CH5BN2S (Pnma): theory against experiment

Volume
- calculated, r²SCAN+rVV10: 10.42 Å³/atom
- lab: 11.22 Å³/atom (diffraction)